First-principles data

formula  symmetry  system  method  remark  result  expt.
HgCdSSe  R3m, No. 160  -1.5% equibiaxial strain in (0001)  DFT (PBEsol)  -  out-of-plane strain ε$_⊥$ for the (0001) orientation 1.375 %  -
AuInO  P4/mmm, No. 123  -  DFT (PBEsol)  -  mean atomic volume 17 Å³ per atom  -
RuPt$_5$Ge$_2$Si  Pm, No. 6  -1% equibiaxial strain in (100)  PET-OMat-S (machine-learned potential)  -  mean atomic volume 15 Å³ per atom  -
Pd  Fm-3m  -  DFT (PBE)  -  mean atomic volume 15 Å³ per atom  volume = 14.75 Å³/atom (diffraction)
CoRhPdSn  F-43m  at 15 GPa  DFT (PBEsol)  -  computed E$_{gap}$ 0.0 eV  -
Sb$_2$AlAs$_3$  I-4m2, No. 119  cell parameters taken from In$_2$AlAs$_3$  DFT (r2SCAN)  -  average nearest-neighbour interatomic distance 2.533 Å; Sb-site bond length averaged over the 4 nearest neighbours 2.693 Å  -
AlSc$_2$YN$_4$  I-4m2, No. 119  -  PET-OMat-S+D3(BJ) (machine-learned potential)  -  lowest zone-center optical phonon frequency (negative if imaginary) -194.7 1/cm  -
AlScGaInS$_6$  Cm, No. 8  -  DFT (PBE)  -  average distance from the S site to its first coordination shell 2.483 Å  -
In5N2P3  Imm2  -0.75% uniaxial strain along [100]  DFT (PBEsol)  -  mean atomic volume 21 Å³ per atom  -
In$_2$AsSb  P-4m2, No. 115  cell parameters taken from In$_2$PSb  PET-OMAD-S (machine-learned potential)  -  Hill-averaged shear modulus G$_H$ 21.56 GPa; Hill-averaged Young's modulus 57.85 GPa; elastic stiffness c11 96.83 GPa; elastic stiffness c12 33.47 GPa; elastic stiffness c13 52.04 GPa; elastic stiffness c33 79.22 GPa  -
graphite (C)  P63/mmc  -  rVV10  without LO-TO splitting  highest phonon wavenumber at q = 0 (without LO–TO splitting) 1524 1/cm  highest zone-centre phonon = 1588 cm⁻¹ (graphite, E1u infrared-active mode, infrared spectroscopy)
MoCrO$_6$  -  sheet  DFT (PBE)  -  average DOS within approximately ±0.2 eV of the Fermi level 0.124 states/eV per atom  -
CdAs2O6  P-31m  -  DFT (PBEsol)  -  computed E$_{gap}$ 2.1 eV  -
PbBaAsBr  Pmm2, No. 25  cell parameters taken from BaPbAsI  HSE06@PBE  -  computed min. direct gap 1.578 eV  -
Ni$_3$PdGeSi  Pmma, No. 51  at 3 gigapascals  PET-OMat-S (machine-learned potential)  -  mean atomic volume 12 Å³ per atom  -
GaIn$_2$NAs$_2$  Imm2, No. 44  +0.8% equibiaxial strain in (010)  DFT (PBE)  -  average DOS within approximately ±0.2 eV of the Fermi level 0.105 states/eV per atom; strain energy 0.987 meV atom⁻¹; average in-plane stress (tensile positive) 0.935 GPa  -